1. CsCl-type iron rhodium, (110) surface plane, 10.5 Å film: DFT-PBEsol spin polarisation near the Fermi level -59.54 %, largest spin moment on one atom 3.234 μB
2. rhombohedral Fe2O3 (ferric oxide) in R-3c, #167: DFT-PBEsol spin polarisation near the Fermi level -99.09 %, largest spin moment on one atom 0.854 μB [expt.: Fe2O3 (α, corundum, R-3c): ordered moment = 5 μB (for Fe)]
3. CaMnBi2 in P4/nmm, (100) surface, 4.5 Å film: DFT-PBE (remark: not the ground state; doubtful) spin polarisation near the Fermi level -42.30 %
4. tetrataenite (NiFe), (110) surface plane, 7.0 Å film: DFT-PBE (remark: doubtful) spin polarisation near the Fermi level -65.54 %
5. trigonal MnFeNi in P3m1, #156, neutral nickel vacancy defect (Vac_Ni), 27-atom cell: DFT-r2SCAN spin polarisation near the Fermi level -19.13 %, largest spin moment on one atom 2.834 μB
6. orthorhombic Mo2Fe in Fmmm, #69, (001) surface plane, 6.4 Å film: DFT-PBE spin polarisation near the Fermi level -3.98 %
7. hexagonal YCo3NiB in P6/mmm, #191: TPSS (remark: doubtful) spin polarisation near the Fermi level -42.01 %, largest spin moment on one atom 0.638 μB
8. monoclinic PtNiCu2 in Cm, #8: DFT-PBEsol (remark: doubtful) spin polarisation near the Fermi level -20.95 %
9. NiAg in Pm-3m, (110) surface, 4.2 Å film: DFT-PBE (remark: doubtful) spin polarisation near the Fermi level -79.47 %
10. hexagonal CoCu in P-6m2, #187, (11-20) surface plane, 4.9 Å film: PW91 (remark: doubtful) spin polarisation near the Fermi level -64.50 %
11. fcc nickel: DFT-PBE spin polarisation near the Fermi level -68.30 %, largest spin moment on one atom 0.648 μB [expt.: ordered moment = 0.62 μB (for Ni, neutron scattering)]
12. Au3Cu, (111) thin film, about 9 Å thick, with Ni for the outermost Au: optB86b-vdW spin polarisation near the Fermi level -66.13 %, largest spin moment on one atom 0.573 μB